Computed values

[DFT (LDA)] orthorhombic Sr2ZrSnO6 (Amm2): electron band mass = 0.32 m0
[DFT-PBE] cubic cesium lead trifluoride, -1% uniaxial strain along [111]: calculated E_g (direct) = 2.817 eV
[rVV10] NbReMo2S8 (P-6m2): density = 5.323 g/cm3, ⟨d_NN⟩ = 2.450 Å, lattice constant a = 3.278 Å, lattice parameter c = 24.39 Å, ⟨d⟩ from the Re site to its 6 NNs = 2.418 Å
[DFT-r2SCAN] orthorhombic GeSi2O6 (C222), -0.5% uniaxial strain along [100]: lattice constant a = 5.092 Å, b lattice parameter = 9.023 Å, lattice parameter c = 5.665 Å, density = 2.868 g/cm3, ⟨d_NN⟩ = 1.621 Å, minimum first-shell distance around Si = 1.605 Å
[DFT-PBE] rhombohedral Li2TaNbO6 (R3), -2% biaxial strain in the (0001) plane (remark: doubtful): electron band mass = 1.48 m0
[DFT-PBE] GaSe, sheet, +1.6% biaxial strain in its plane: IP = 5.75 eV
[DFT-HSE06] 4H-SiC (P63mc), -2.4% uniaxial strain along [0001]: calculated E_g (direct) = 4.530 eV [experiment: unstrained SiC (3C, F-43m): smallest direct gap = 6.0 eV (298 K)]
[DFT-PBE] rhombohedral Sn2GeSi5 (R3m), +2% biaxial strain in the (100) plane: atomic volume = 25.4 Å³/atom
[DFT (LDA)] Li3Ti2Zn3 (P4mm), on the lattice of Li3Mn2Zn3: density of states within about 0.2 eV of the Fermi energy = 1.051 states/eV per atom, highest spin magnetic moment among all atomic sites = 0.001 μ_B
[PET-MAD-S 1.6 (machine-learned potential)] hexagonal CoCuSn2 (P-6m2), -1% uniaxial strain along [11-20]: atomic volume = 17.6 Å³/atom
[DFT-PBE] trigonal Cr3PtSeTe3 (P3m1): density of states within about 0.2 eV of the Fermi energy = 0.575 states/eV per atom, spin polarization around the Fermi energy = 45.12 %, highest spin magnetic moment among all atomic sites = 3.055 μ_B
[MACE-MPA-0 (machine-learned potential)] monoclinic PtNi3 (P2/m): atomic volume = 12.5 Å³/atom
[GW (G₀W₀@PBE)] perovskite KZnF3 (Pm-3m), -1% uniaxial strain along [001]: calculated E_g (direct) = 8.942 eV
[DFT-PBE] rhombohedral TiTa2NbN4 (R3m), at 6 GPa: density of states within about 0.2 eV of the Fermi energy = 0.431 states/eV per atom
[DFT-PBEsol] monoclinic Zn3Al2Ge3N8 (Pm), -2.4% uniaxial strain along [100]: calculated band gap E_g = 0.00 eV
[DFT-PBEsol] tetragonal zinc orthosilicate (I-42d), +1.2% uniaxial strain along [001]: orientationally averaged effective hole mass (harmonic average) = 3.106 m0, strain-induced change in total energy = 0.383 meV/atom, uniaxial stress (tension positive) = 0.958 GPa
[DFT-PBEsol] rhombohedral In4Ga3Sb7 (R3m), R3m order with 14% unlike pairs: density = 5.629 g/cm3, ⟨d_NN⟩ = 2.725 Å, lattice constant a = 4.492 Å, lattice parameter c = 77.03 Å
[optB88-vdW] trigonal BaSnS3 (P3m1) (remark: without LO-TO splitting): highest-frequency Γ mode without LO–TO splitting = 314 cm^-1
[DFT-r2SCAN] LaBi2O4Cl (P4/mmm): orientationally averaged effective hole mass (harmonic average) = 1.044 m0
[PET-OMat-S (machine-learned potential)] corundum-type indium sesquioxide (R-3c), -1.5% uniaxial strain along [0001]: atomic volume = 13.2 Å³/atom [experiment: unstrained In2O3 (R-3c): volume = 12.61 Å³/atom (diffraction)]
[PET-OMAD-S+D3(BJ) (machine-learned potential)] trigonal WMoS3Se (P3m1), -1.6% biaxial strain in the (0001) plane: strain-induced change in total energy = 8.117 meV/atom, mean in-plane stress σ_∥ (positive = tensile) = -4.965 GPa
[DFT-PBE] orthorhombic In4SbBi3 (Pmma), Pmma order with 50% unlike pairs: relative energy taking the Pmma atomic ordering with 25% unlike-species pairs as zero = 1.082 meV/atom
[DFT-PBE] Al3PAsSb (P3m1), on the lattice of Ga3PAsSb (remark: without LO-TO splitting): highest-frequency Γ mode without LO–TO splitting = 405 cm^-1
[PBE+D3(BJ)] orthorhombic antimony tritelluride (Pnma), +3% biaxial strain in the (100) plane: lattice constant a = 12.12 Å, b lattice parameter = 4.343 Å, lattice parameter c = 12.38 Å, density = 6.384 g/cm3, ⟨d_NN⟩ = 2.906 Å, minimum first-shell distance around Te = 2.845 Å [experiment: unstrained Sb2Te3 (R-3m): density = 6.5 g/cm³ (300 K)]
[SevenNet-l3i5 (machine-learned potential)] rhombohedral WNb2Mo3Co7 (R3m): compression modulus = 234 GPa
[PBE+D3] rhombohedral InGa2AlO6 (R3) (remark: doubtful): orientationally averaged effective hole mass (harmonic average) = 1.520 m0
[DFT-PBE] trigonal BeZnO2 (P3m1), -1.5% biaxial strain in the (0001) plane: strain-induced change in total energy = 3.705 meV/atom, mean in-plane stress σ_∥ (positive = tensile) = -4.136 GPa
[DFT-PBEsol] CuAu-I ordered InGaAs2 (P-4m2) (remark: without LO-TO splitting): highest-frequency Γ mode without LO–TO splitting = 242 cm^-1
[DFT-PBE] rhombohedral Sc3In2N5 (R-3m): atomic volume = 12.1 Å³/atom
[PBE+U] monoclinic Na3NiP2O8 (C2/c): atomic volume = 11.9 Å³/atom
[DFT (LDA)] tetragonal Nb2Pt3Co3 (P-4m2): net magnetic moment μ = 0.07 Bohr magnetons per atom
[DFT-PBEsol] monoclinic WMo2 (C2/m), +2% biaxial strain in the (001) plane, other dimensions held: calculated band gap E_g = 0.00 eV